Formula	Space group	System	Functional	Remark	Result	expt.
HgSn4Se5	I4/m	-	TASK	-	average DOS within approximately ±0.2 eV of the Fermi level 0.233 states/eV per atom	-
Ti<sub>4</sub>IrAg	No. 123	external pressure of 2 GPa	LDA	-	average DOS within approximately ±0.2 eV of the Fermi level 0.547 states/eV per atom	-
B2 VRu	-	(110)-plane biaxial strain: +2%	MS1	-	average DOS within approximately ±0.2 eV of the Fermi level 1.566 states/eV per atom; mean magnitude of the group velocity on the Fermi surface 3.132 10⁵ m/s; total energy per atom referenced to zero strain 9.811 meV/atom; average in-plane stress (σ<sub>xx</sub> + σ<sub>yy</sub>)/2 (tensile > 0) 6.667 GPa	-
CrSe	P63/mmc	-	OFR2	not the ground state	average DOS within approximately ±0.2 eV of the Fermi level 0.448 states/eV per atom; mean magnitude of the group velocity on the Fermi surface 3.263 10⁵ m/s; spin polarisation of the electronic states near the Fermi level 50.83 %; largest on-site spin moment 3.738 μB	ordered moment = 2.9 μB (powder, for Cr, in the basal plane, neutron diffraction)
AuPt2Zn	I-4m2	-3% biaxial strain in the (001) plane	vdW-DF3-opt1	-	average DOS within approximately ±0.2 eV of the Fermi level 0.687 states/eV per atom; mean magnitude of the group velocity on the Fermi surface 4.086 10⁵ m/s; total energy per atom referenced to zero strain 14.53 meV/atom; average in-plane stress (σ<sub>xx</sub> + σ<sub>yy</sub>)/2 (tensile > 0) -4.921 GPa	-
WPt2	Immm	+1% biaxial strain in the (001) plane	r²SCAN	-	average DOS within approximately ±0.2 eV of the Fermi level 0.541 states/eV per atom; mean magnitude of the group velocity on the Fermi surface 5.744 10⁵ m/s; total energy per atom referenced to zero strain 5.704 meV/atom; average in-plane stress (σ<sub>xx</sub> + σ<sub>yy</sub>)/2 (tensile > 0) 5.899 GPa	-
AlB<sub>2</sub>Sb<sub>3</sub>	No. 156	-	rMS-RPBEl	-	average DOS within approximately ±0.2 eV of the Fermi level 0.071 states/eV per atom	-
ZrTiZn	No. 107	-	LDA	-	average DOS within approximately ±0.2 eV of the Fermi level 1.142 states/eV per atom; mean magnitude of the group velocity on the Fermi surface 2.850 10⁵ m/s	-